Compound  Symmetry  Functional  r2SCAN+SOC band gap [eV]  lab value
Zr2N2S  P-3m1  r2SCAN + spin-orbit coupling  0.89  Zr2N2S (P63/mmc): optical gap 2.9 eV (film, nanostructure, 99 nm, ellipsometry)